First-principles data

HSE gives Co1 Cr1 La2 O6 (R-3) a formation energy of -2.75 eV per atom.
r²SCAN gives Mg1 Sn5 (P-62m) (+1.5% uniaxial strain along [0001]) a density of states within about 0.2 eV of the Fermi level of 0.481 states/eV per atom and a uniaxial stress, positive in tension of 1.006 GPa.
r2SCAN+D3(BJ) gives TiGeSi2O8 (Immm) (+0.8% biaxial strain in the (001) plane) a calculated band gap of 2.15 eV.
HSE predicts that Ba2 H2 Se1 (I4/mmm) has a lowest optical phonon at the zone centre (negative if imaginary) of 70.91 cm⁻¹.
GGA-PBEsol gives Mg1 O6 Te1 Zr1 (P312) (+3% biaxial strain in the (11-20) plane) a lowest optical phonon at the zone centre (negative if imaginary) of 58.29 cm⁻¹.
r²SCAN gives La2 Se1 Sn1 (R-3m) a volume of 32.5 Å³ per atom.
PET-MAD-S 1.6 (machine-learned potential) gives Cs1 In1 S2 (R-3m) a lowest optical phonon at the zone centre (negative if imaginary) of 55.41 cm⁻¹.
r²SCAN predicts that As4 Be1 Ge2 Hg1 (I-42m) has a density of states within about 0.2 eV of the Fermi level of 0.044 states/eV per atom.
r²SCAN predicts that ZrRhPdAu (Pmmm) (-0.8% uniaxial strain along [010]) has a longest distance from Zr to its first shell of neighbours of 2.911 Å and a mean transverse strain of 0.288 %.
MACE-MPA-0 (machine-learned potential) gives ordered Hf0.5Ti0.5O2 (Pmn2_1) a formation energy of -3.46 eV per atom. Measurements on HfTiO4 (orthorhombic alpha-PbO2 type, disordered, Pbcn) find a formation enthalpy of -2034 kJ/mol (powder, 298 K, oxide-melt solution calorimetry with tabulated oxide enthalpies).
GGA-PBEsol predicts that Pd1 Rh3 Y4 (P4/mmm) has a formation energy of -0.82 eV per atom.
HSE gives h-boron nitride (+1.2% shear strain between [11-20] and [0001]) (remark: doubtful: the step to a band edge, which was taken from another method's bands, may not hold here) a calculated smallest direct gap of 5.992 eV. Experimentally, BN (hexagonal (h-BN), P63/mmc) has a smallest direct gap of 6.45 eV (film, doped, 300 K, photocurrent excitation spectroscopy).
PET-OMat-S (machine-learned potential) gives Ir1 Si1 V1 (F-43m) a longitudinal speed of sound in a polycrystal of 5.375 km/s, a transverse speed of sound in a polycrystal of 2.775 km/s and an elastic Debye temperature of 368.3 K.
mTASK gives N4 Ti1 V1 Zr2 (Cmmm) (on the lattice of HfZr2TiN4) (remark: doubtful) a net magnetic moment of 0.20 μB per atom.
HSE predicts that ordered Ba0.5Sr0.5Te (P4/mmm) (+2% uniaxial strain along [001]) has a calculated band gap of 2.44 eV.
PBEsol+DMFT gives CdI2-type vanadium diiodide (P-3m1) a calculated band gap of 2.27 eV.
DFT-LDA gives Br6 Na2 Zr1 (Fm-3m) a calculated smallest direct gap of 2.453 eV.
r2SCAN+D3(BJ)-ATM gives B1 K3 O3 (P6_3/m) (on the lattice of Tl3BO3) a calculated smallest direct gap of 1.525 eV.
WC predicts that In1 Pb1 Sb1 (P6_3mc) has a bulk modulus of 38 GPa.
HSE predicts that ThSi2-type yttrium disilicide (I4_1/amd) (+3% biaxial strain in the (110) plane) has a volume of 20.0 Å³ per atom. Measurements on unstrained YSi2 (P6/mmm) find a volume of 17.53 Å³/atom (diffraction).
r²SCAN predicts that Cu2 S3 Si1 (Cmc2_1) has a volume of 17.4 Å³ per atom.
HSE predicts that Ag1 Au4 In1 (C2/m) (-0.8% uniaxial strain along [001]) has a density of states within about 0.2 eV of the Fermi level of 0.267 states/eV per atom, an energy relative to the unstrained cell of 0.422 meV/atom and a uniaxial stress, positive in tension of -0.853 GPa.
r²SCAN gives VRu2 (Immm) (+0.8% biaxial strain in the (100) plane) (remark: without LO-TO splitting) a highest zone-center phonon frequency of 233 cm⁻¹.
MS2 predicts that Au1 Ga1 Ti1 (F-43m) (-1.2% biaxial strain in the (001) plane) has an energy relative to the unstrained cell of 2.704 meV/atom and a mean in-plane stress, positive in tension of -1.727 GPa.